r2SCAN+rVV10 gives trigonal ordered InAs0.5P0.5(11-20) (space group P3m1, #156) (4.2 Å thick) an ionization potential (IP) of 5.7 eV.

PET-OMat-S (machine-learned potential) gives a neutral selenium antisite on the sulfur site (Se_{S}) in trigonal NbPtSSe3 (space group P3m1, #156) (24-atom host supercell, chemical potentials taken from the elemental phases) (remark: doubtful: it includes the strain energy of another functional's geometry) an E_form of 0.2 eV.

PBEsol predicts that orthorhombic ordered In0.5Al0.5N(100) (space group Pna21, #33) (8.6 Å thick) has a surface energy γ of 1.8 J/m2.

rev-vdW-DF2 gives rhombohedral MnNiTe2 (manganese nickel telluride) (space group R3m, #160) a volume of 23 Å³/atom.

r2SCAN predicts that the (001) surface of Ti4VCN4 (space group Immm) (14.9 Å film) (remark: doubtful: it includes the strain energy of another functional's geometry) has a surface energy γ of 3.0 J/m2.

PBEsol predicts that a neutral missing antimony atom (v_{Sb}) (next to 1 Al, 1 Ga and 2 In) in monoclinic InGaAlSb3 (indium gallium aluminum antimonide) (space group Cm, #8) (36-atom host supercell, chemical potentials taken from the elemental phases) has an E_form of 2.5 eV.

PBEsol predicts that a thin film exposing the (010) face of CoPtSi2 (cobalt platinum silicide) (about 12 Å thick, orientation given in the ordered crystal's axes, with iridium in place of the outermost platinum) has an average DOS within approximately ±0.2 eV of the Fermi level of 0.347 states/eV per atom.

In the lab, MgSiO3 (Pbca) shows an electronic permittivity of 2.76 (along a, 60 K, polarised infrared reflectance). In the lab, MgSiO3 (enstatite) shows a refractive index of 1.65 (approximate average index). In the lab, MgSiO3 (enstatite, Pbca) shows a size of the birefringence of 0.009 (single crystal, at 589 nm, natural gem mineral). PBE predicts that akimotoite (MgSiO3) (space group R-3) has an average high-frequency dielectric constant of 3.152, an isotropically averaged refractive index n(λ → ∞) of 1.776 and an optical anisotropy Δn (n_e − n_o) of -0.037.

PBE+D3 predicts that the (001) surface of ZnAl2 (space group Immm) (16.9 Å film) (remark: doubtful: it includes the strain energy of another functional's geometry) has a surface energy γ of 1.3 J/m2.

LDA gives monoclinic GeN4SiSn(010) (space group P21/m, #11) (6.2 Å thick) an ionization potential (IP) of 6.2 eV.

LDA gives substitutional gallium on the silicon site (Ga_{Si}) in monoclinic AsPSiZn (space group Cc, #9) (sublattice concentration 1/8) a calculated largest energy gap near the Fermi level of 1.070 eV and a calculated highest occupied to lowest unoccupied eigenvalue gap of 0.000 eV.

EAM (force field) predicts that the (010) surface plane of orthorhombic Fe3Co intermetallic (space group Cmmm, #65) (7.9 Å thick) has a surface energy γ of 1.6 J/m2.

PBEsol gives chalcopyrite CuSe2Tl(110) (6.2 Å thick) an ionization potential (IP) of 5.0 eV.

PBE+D3(BJ) predicts that trigonal ordered In0.5Ga0.5P (space group P3m1, #156) (remark: doubtful: it includes the strain energy of another functional's geometry) has a ΔE_f of -0.3 eV atom⁻¹.

HSEsol predicts that As substituting for S in a sheet of W2Se3S (25% As) (remark: doubtful) has a net spin magnetisation per cell of 1 Bohr magnetons.

PBE predicts that monoclinic Cd3S2Se2Zn (space group Pm, #6) has a calculated bandgap of 0.6 eV.

r2SCAN gives the (110) surface of SnGeTe2 (space group P4/mmm) (6.1 Å film) an ionization potential (IP) of 3.9 eV.

MACE-MPA-0 (machine-learned potential) gives a neutral missing oxygen atom (v_{O}) (site 1 of 4) in rhombohedral Sr2Zr7O16 (strontium zirconium oxide) (space group R-3, #148) (25-atom host supercell, chemical potentials taken from the elemental phases) an E_form of 6.4 eV.

PBE+D3(BJ) gives an atomically thin sheet of trigonal SSeZr (space group P-3m1, #164) (3 ML) a cleavage energy E_cl of 0.4 J/m2.

GFN1-xTB (tight binding) gives substitutional bismuth on the tin site (Bi_{Sn}) in rhombohedral ordered Sn0.125Si0.875 (space group R3m, #160) (sublattice concentration 1/4) a calculated highest occupied to lowest unoccupied eigenvalue gap of 0.000 eV.

PBE gives substitutional mercury on the aluminum site (Hg_{Al}) in hexagonal Ni4AlAs3 (nickel aluminum arsenide) (space group P-6m2, #187) (sublattice concentration 1/4) an average DOS within approximately ±0.4 eV of the Fermi level of 0.545 states/eV per atom.

PBEsol gives substitutional titanium on the scandium site (Ti_{Sc}) (site 3 of 3) in trigonal YSc5N6 (yttrium scandium nitride) (space group P-3m1, #164) (sublattice concentration 1/15) an average DOS within approximately ±0.4 eV of the Fermi level of 0.073 states/eV per atom.

PBEsol gives tetragonal BCu2GaSe4 (space group I-4, #82) a lattice parameter a of 5.384 Å, a unit cell dimension c of 10.44 Å, a crystallographic density D_x of 5.744 g/cm³, an average nearest-neighbour interatomic distance of 2.198 Å and a minimum distance between any two atoms of 2.080 Å.

PBEsol gives a neutral missing silicon atom (v_{Si}) (next to 6 Ni, 1 Pd and 2 Ru) in monoclinic Ru4PdNi3Si4 (ruthenium palladium nickel silicide) (space group Pm, #6) (24-atom host supercell, chemical potentials taken from the elemental phases) an E_form of 3.6 eV.